Simulation summary

crystal; symmetry; system; method; remark; result; observed
TiCo3; R-3m; (0001) surface, 18.4 Å film; BEEF-vdW; doubtful; work function φ 4.80 eV; -
MnCoGe; Pnma; -; r2SCAN+rVV10; -; net magnetic moment μ 1.33 μB per atom; saturation moment per atom = 1.287 μB (orthorhombic TiNiSi-type, literature measurement)